Within r²SCAN, fergusonite LaNbO4 [C2/c] is found to have a calculated Kane energy at the minimum direct band gap of 0.94 eV. the sodium lanthanum bismuth selenide NaLa2BiSe2 [P-3m1] was studied in rev-vdW-DF2, where its total magnetic moment per atom equals 0.00 μ_B/atom. the zirconium titanium sulfide ZrTiS6 [Pm] was studied in vdW-DF-cx, where its calculated band gap equals 0.54 eV. Experimentally, VSi2 (P6422) has a volume of 12.82 Å³/atom (diffraction). Within PBEsol, C40 vanadium disilicide is found to have an average volume per atom of 12.4 Å³ per atom. Within HSE06, Ba2InNbO6 (barium indium niobate) [Fm-3m] is found to have a calculated minimum vertical gap between the valence and conduction bands of 5.17 eV. Measurements on LaTiO3 (Pnma) find a band gap of 0.2 eV (orthorhombic perovskite, Pbnm). Within HSE06, orthorhombic lanthanum titanium trioxide [Pnma] is found to have an E_g^HSE06 of 1.72 eV. Within r²SCAN, the zinc beryllium selenide ZnBe2Se3 [P3m1] is found to have a total magnetic moment per atom of 0.00 μ_B/atom. Ba6PtGeP [C2] was studied in r²SCAN (remark: the magnetic order is undecided), where its largest atomic magnetic moment equals 0.04 μ_B, its magnetization equals 0.02 T and its magnitude of the spin polarization at the Fermi level equals 8 %.